Crystal, Symmetry, System, Functional, Remark, Result, lab value
Cd3S2Se, P3m1, -, DFT (PBEsol), without LO-TO splitting, ω_max(Γ) 291 cm^-1, -
mercury zinc selenide (HgZnSe2), P3m1, in the unit cell of HgZnS2, PBE0, -, theoretical minimum direct band gap 1.436 eV, -
zinc blende GaBi, -, -, PET-OMAD-S (machine-learned potential), -, atomic volume 32 Å3/atom, -
B2 FeRh, Pm-3m, -, SevenNet-0 (machine-learned potential), -, enthalpy of formation -0.1 eV/atom, -
Sn4GeSi7, Pm, -2% biaxial strain in the (001) plane, PET-OMAD-S (machine-learned potential), -, atomic volume 24 Å3/atom, -
cadmium manganese sulfide (CdMnS2), Cm, -, DFT (PBEsol), -, enthalpy of formation -0.6 eV/atom, -
TiSSe, P3m1, in the unit cell of ZrSSe, PBE+D3(BJ), -, lowest zone-center optical phonon frequency (negative if imaginary) 59.37 cm^-1, -
2H-BaMnO3, P6_3/mmc, antiferromagnetic order between adjacent (0001) planes, LAK, -, theoretical electronic band gap 2.8 eV, -
ThCr2Si2-type LaPd2As2, -, -, PET-OMAD-S (machine-learned potential), -, atomic volume 19 Å3/atom, -
Pt2Si3, P63/mmc, +0.8% biaxial strain in the (0001) plane, MACE-MPA-0 (machine-learned potential), -, atomic volume 16 Å3/atom, -
Zn5S3Se2, Cm, -, DFT-LDA, -, conduction-band effective mass 0.12 m₀, -
LuCuNCl, P3m1, -, DFT (PBE), -, directionally averaged hole effective mass (harmonic mean) 1.963 m₀, -
La2FeAlO6, P4/mmm, at 6 GPa, DFT (PBE), -, density of electronic states g(E) within roughly 0.2 eV on either side of the Fermi level 0.262 states/eV per atom; spin polarisation in the vicinity of the Fermi level -57.58 %, -
MnMoAs2Cl2, Cm, -, optB88-vdW, -, density of electronic states g(E) within roughly 0.2 eV on either side of the Fermi level 0.474 states/eV per atom; spin polarisation in the vicinity of the Fermi level -4.38 %; largest local spin magnetic moment μ_spin 2.767 μ_B, -
mercury manganese telluride (HgMnTe2), Cm, -, PET-OMat-S+D3(BJ) (machine-learned potential), -, bulk modulus B 40 GPa, -
moissanite-6H (SiC), -, starting from P63mc structure 2, r2SCAN meta-GGA, -, enthalpy of formation -0.4 eV/atom, "formation enthalpy = -65.2 kJ/mol, or -0.338 eV/atom (6H, 298 K)"
Pd3PtGe2Si2, Pm, -, DFT (PBEsol), -, shortest Ge–neighbor distance in the first coordination shell 2.477 Å; longest Ge–X distance (X = first-shell neighbor) 2.895 Å, -
orthorhombic MgSiN2, Pna2_1, -, PBEsol+D3, -, directionally averaged hole effective mass (harmonic mean) 1.401 m₀, -
Ni-Pd compound NiPd, P4/nmm, -, DFT (PBEsol), -, density ρ 10.91 g/cm^3; ⟨dNN⟩ 2.494 Å; lattice parameter a 2.663 Å; c 7.088 Å; mean bond length between the Pd site and its 12 nearest neighbours 2.678 Å, -
iron bromide (FeBr2), -, "2D form, strained +1% along both in-plane axes", DFT-LDA, -, E_vac − EF 5.1 eV, -
SnGeO4, Pnc2, +3% isotropic strain within the (001) plane, r2SCAN meta-GGA, -, conduction-band effective mass 0.18 m₀, -
anhydrite (CaSO4), Cmcm, +1.6% uniaxial strain along [100], DFT-LDA, -, atomic volume 12 Å3/atom, unstrained CaSO4 (Cmcm): volume = 12.72 Å³/atom (diffraction)
Li-La-Ag compound LiLaAg2, P4/mmm, uniaxial strain ε = +1.6% along [110], DFT (PBE), -, atomic volume 24 Å3/atom, -
cubic Y2O3, -, -1.5% isotropic strain within the (001) plane, BLYP, -, theoretical minimum direct band gap 4.329 eV, "unstrained Y2O3 (cubic, Ia-3): band gap = 5.6 eV"